Calculated properties

NaAu4Ga2 (P2_1/c) / r2SCAN meta-GGA / volume: 18 Å³/atom; vs expt.: volume 18.04 Å³/atom (293 K, diffraction)
AlW3O8 (P-1) / r2SCAN+U / volume: 11 Å³/atom
K3In4Bi4 (I4/mmm) / r2SCAN+rVV10 / volume: 37 Å³/atom
Li5Sr2Al5 (Pmmm) / r2SCAN+rVV10 / volume: 22 Å³/atom
Na2CuFeO4 (P2/m) / HSE06 hybrid DFT / volume: 10 Å³/atom
BaGeS3 (P2_1/c) / r2SCAN meta-GGA / volume: 27 Å³/atom
InGeO2 (R3m) / r2SCAN meta-GGA / volume: 15 Å³/atom
pyrite-type CdSe2 (Pa-3) / HSEsol / volume: 24 Å³/atom